tetragonal LaAu2Cd2 (I4/mmm)
functional: MACE-MPA-0 (machine-learned potential)
remark: without LO-TO splitting
ω_max(Γ): 133 cm^-1

CsCuTlBi (R3m)
functional: PBEsol
remark: without LO-TO splitting
ω_max(Γ): 145 cm^-1

monoclinic MgCdCu4P4 (C2/m)
functional: MACE-MPA-0 (machine-learned potential)
remark: without LO-TO splitting
ω_max(Γ): 287 cm^-1

monoclinic Ta4Rh4As3P (Pm)
functional: PET-OMat-S (machine-learned potential)
remark: without LO-TO splitting
ω_max(Γ): 377 cm^-1

tetragonal La2Y2In2O (I4/mmm)
functional: SevenNet-l3i5 (machine-learned potential)
remark: without LO-TO splitting
ω_max(Γ): 222 cm^-1

half-Heusler MgCuSb, biaxial ε∥ = +3%, (001) plane
functional: PET-OMat-S (machine-learned potential)
remark: without LO-TO splitting
ω_max(Γ): 221 cm^-1

tetragonal strontium hafnium selenide (I4/mcm)
functional: PBEsol
remark: without LO-TO splitting
ω_max(Γ): 260 cm^-1

orthorhombic Y2Ni3 (Cmce)
functional: HSE06
remark: without LO-TO splitting
ω_max(Γ): 262 cm^-1

cubic CmPt2 (Fd-3m)
functional: PBEsol
remark: without LO-TO splitting
ω_max(Γ): 231 cm^-1

orthorhombic Pd6Cu2Zn (Fmmm)
functional: PET-OMat-S (machine-learned potential)
remark: without LO-TO splitting
ω_max(Γ): 210 cm^-1

Cd2HgZnTe4 (Pm)
functional: Stillinger-Weber (force field)
remark: without LO-TO splitting
ω_max(Γ): 256 cm^-1

GdSc2ZnN (P4/mmm)
functional: PBEsol+U+D3(BJ)
remark: without LO-TO splitting
ω_max(Γ): 486 cm^-1

β-manganese(II) pyrovanadate (C2/m)
functional: HSE06
remark: without LO-TO splitting
ω_max(Γ): 940 cm^-1

trigonal Cs2YScTe4 (P-3m1)
functional: SevenNet-l3i5 (machine-learned potential)
remark: without LO-TO splitting
ω_max(Γ): 214 cm^-1

tetragonal RbLiHgSe2 (I-4m2)
functional: r²SCAN
remark: without LO-TO splitting
ω_max(Γ): 284 cm^-1

rhombohedral HgCdS2 (R3m)
functional: PET-OMAD-S (machine-learned potential)
remark: without LO-TO splitting
ω_max(Γ): 290 cm^-1

rhombohedral CaLa2IrO6 (R-3)
functional: PBEsol
remark: without LO-TO splitting
ω_max(Γ): 671 cm^-1

monoclinic Rb2AsGeH (P2_1/m)
functional: SG4
remark: without LO-TO splitting
ω_max(Γ): 1554 cm^-1

monoclinic C6H9N3Te2 (P2_1)
functional: PET-MAD-S 1.6+D3(BJ) (machine-learned potential)
remark: without LO-TO splitting
ω_max(Γ): 3365 cm^-1

cubic Cu7Tl (Fm-3m)
functional: PET-OMAD-S (machine-learned potential)
remark: without LO-TO splitting
ω_max(Γ): 244 cm^-1

tetragonal MgFePd6 (P4/mmm)
functional: PBEsol
remark: without LO-TO splitting
ω_max(Γ): 269 cm^-1

monoclinic Cd2ZnO2Cl2 (C2/m)
functional: SevenNet-l3i5 (machine-learned potential)
remark: without LO-TO splitting
ω_max(Γ): 620 cm^-1

tetragonal Co2NiSn (P4/mmm)
functional: HSE06
remark: doubtful: it relaxed to a cell whose proportions differ from the given one's by over 8%; without LO-TO splitting
ω_max(Γ): 250 cm^-1

tetragonal Fe3GaCd2 (P4/mmm)
functional: LDA
remark: doubtful: it relaxed to a cell whose proportions differ from the given one's by over 8%; without LO-TO splitting
ω_max(Γ): 256 cm^-1

cubic FeCo4Pt (F-43m)
functional: MACE-MPA-0 (machine-learned potential)
remark: without LO-TO splitting
ω_max(Γ): 365 cm^-1

trigonal Ga8Bi4As3Sb (P3m1)
functional: PET-OMAD-S (machine-learned potential)
remark: without LO-TO splitting
ω_max(Γ): 237 cm^-1

tetragonal carbon dioxide (P4_2/mnm)
functional: rVV10
remark: without LO-TO splitting
ω_max(Γ): 2274 cm^-1
experiment: CO2 (alpha-CO2 (cubic), Pa-3): highest zone-centre phonon = 2344 cm⁻¹ (film, 65 K, infrared transmission spectroscopy)

rhombohedral Bi3InS2Te4 (R3m)
functional: PET-OMat-S+D3(BJ) (machine-learned potential)
remark: without LO-TO splitting
ω_max(Γ): 236 cm^-1

FrCs2Ag3Sb2 (R-3m)
functional: PET-MAD-S 1.6 (machine-learned potential)
remark: without LO-TO splitting
ω_max(Γ): 191 cm^-1

Ti8Ru3Pd (P4/mmm)
functional: PET-OMat-S (machine-learned potential)
remark: without LO-TO splitting
ω_max(Γ): 329 cm^-1

monoclinic Pd2GaS3 (Cm)
functional: MACE-MPA-0 (machine-learned potential)
remark: without LO-TO splitting
ω_max(Γ): 379 cm^-1

trigonal TiV3In2B2 (P3m1)
functional: SevenNet-0 (machine-learned potential)
remark: without LO-TO splitting
ω_max(Γ): 635 cm^-1